Computed values

orthorhombic YTiAg₄ [Cmmm], lattice parameters set to YScAg₄ values by HSE12s → computed bandgap 0.00 eV
Ti4S5Se3 [Pm], on the lattice of Zr4S5Se3 by r²SCAN+rVV10 (remark: doubtful: a control may not isolate what it is meant to, or may not be quite as described; without LO-TO splitting) → highest phonon wavenumber at q = 0 (without LO–TO splitting) 359 cm-1
orthorhombic ordered GaAs₀.₂₅Sb₀.₇₅ [Amm2] by r2SCAN → min. optical phonon freq. at Γ (imag. as negative) 46.47 cm-1, isotropic average of the lattice thermal conductivity tensor at 300 K 22.01 W/(m·K), mean κ_lat of the monoisotopic crystal at T = 300 K 22.44 W/(m·K); vs lab value: GaAs0.25Sb0.75 (alloy, F-43m): thermal conductivity = 0.058 W/(cm K) (ceramic, 300 K, total, hot pressed)
Ta2WGe2Si4 [C222] by BLYP → electronic DOS in a window of about ±0.2 eV centered on the Fermi energy 0.218 states/eV per atom
CdZn6S7 [R3m] by HSE06 → computed minimum direct band gap 2.739 eV
tetragonal TiCuAl₂ [I4̄m2] by PET-OMat-S (machine-learned potential) → isotropic shear modulus μ (Hill approximation) 48.55 GPa, E_Hill 125.7 GPa, Poisson's ratio (Voigt–Reuss–Hill average) 0.295, aggregate compressional wave velocity V_P 6.030 km s⁻¹, polycrystalline shear wave velocity 3.252 km s⁻¹, elastic-constant Debye temperature T_D 438.6 K
W2VSi2 [P4/mbm] by HSE06 → computed bandgap 0.00 eV
cubic In₄LaY [F4̄3m] by PBEsol → compression modulus 65 GPa
15R-ZnS [R3m], +2.4% uniaxial strain along [11-20] by MACE-MPA-0 (machine-learned potential) → elastic strain energy 2.948 meV per atom, uniaxial stress (+ tensile, − compressive) 1.933 GPa
rhombohedral HfTiNS [R3m] by PBEsol → compression modulus 198 GPa
HgZnTe2 [I-42d], at 3 GPa by r2SCAN → min. optical phonon freq. at Γ (imag. as negative) 21.26 cm-1
zinc blende ZnSe [F4̄3m], ε_[001] = +3%, uniaxial by r²SCAN+D3(BJ)-ATM (remark: without LO-TO splitting) → highest phonon wavenumber at q = 0 (without LO–TO splitting) 208 cm-1; vs lab value: unstrained ZnSe (zincblende, F-43m): highest zone-centre phonon = 207 cm⁻¹ (Raman scattering)
rock-salt SrO [Fm-3m], +2.4% biaxial strain in the (110) plane by PBEsol → volume per atom 17.5 A^3/atom; vs lab value: unstrained SrO (Fm-3m): volume = 17.19 Å³/atom (298 K, diffraction)
trigonal Sn₂HfS₃Se₃ [P3m1] by r²SCAN+D3(BJ) → hole effective mass (harmonic mean over directions) 0.347 m_e
rhombohedral Pd₂CuSn₄ [R3̄m], under an applied pressure of 1 GPa by r2SCAN → dilatation ΔV/V -1.054 %
tetragonal AgInI₄ [I4̄] by HSE06 → computed bandgap 3.19 eV